{"compound": "PbMgO2", "space_group": "P4/nmm", "system": "(100) surface, 9.6 Å film", "method": "PBE+D3", "theoretical bandgap [eV]": 1.3}
{"compound": "CrMo2N6W3", "space_group": "R3", "method": "r2SCAN", "theoretical bandgap [eV]": 0.0}
{"compound": "CrIBr2", "system": "sheet", "method": "HSE06", "theoretical bandgap [eV]": 2.6}
{"compound": "(11-20) CGe5Si2 surface", "space_group": "P3m1", "system": "3.8 Å thick", "method": "PBEsol", "theoretical bandgap [eV]": 0.6}
{"compound": "ordered Sn0.5Ge0.5O2", "space_group": "P2", "method": "PBE", "theoretical bandgap [eV]": 2.1}
{"compound": "(001) β-molybdenum digermanide surface", "space_group": "I4/mmm", "system": "8.2 Å thick", "measured": "bulk MoGe2 (phase not stated): band gap 0 eV (metallic, no gap)", "method": "PBEsol", "theoretical bandgap [eV]": 0.0}
{"compound": "β-indium(II) selenide", "measured": "band gap 1.34 eV (as the energy of the lowest free exciton, at 17 K, by optical absorption, on a single crystal)", "method": "HSEsol", "theoretical bandgap [eV]": 1.0}
{"compound": "Si3H", "space_group": "P-3m1", "system": "sheet, 2 layers", "method": "r2SCAN", "theoretical bandgap [eV]": 1.1}
{"compound": "KNaRb2S6", "space_group": "Cm", "method": "GW (G0W0@PBE)", "theoretical bandgap [eV]": 3.0}
{"compound": "Bi2CaMg2", "space_group": "P-3m1", "method": "HSE06@PBE", "theoretical bandgap [eV]": 1.2}
{"compound": "otavite (cadmium(II) carbonate)", "space_group": "R-3c", "method": "LDA", "theoretical bandgap [eV]": 2.8}
{"compound": "(010) Cl6K5Rb surface", "space_group": "C2/m", "system": "6.7 Å thick", "method": "PBE", "theoretical bandgap [eV]": 4.1}
{"compound": "(110) zinc-blende Si0.5Ge0.5 surface", "system": "d_slab = 9.8 Å, hydrogen termination", "measured": "Si0.5Ge0.5 (alloy, amorphous): optical gap 1.45 eV (film, hydrogenated a-Si,Ge:H, about 50 at.% Ge, glow discharge, Tauc plot)", "method": "LDA", "theoretical bandgap [eV]": 1.1}
{"compound": "MoSTe", "space_group": "P3m1", "system": "2D form, 3L", "method": "r²SCAN+rVV10", "theoretical bandgap [eV]": 0.0}
{"compound": "(11-20) In2NP surface", "space_group": "P3m1", "system": "3.9 Å thick", "method": "HSE06", "theoretical bandgap [eV]": 2.4}
{"compound": "C2Hf3N3Nb2", "space_group": "Imm2", "method": "r2SCAN", "theoretical bandgap [eV]": 0.0}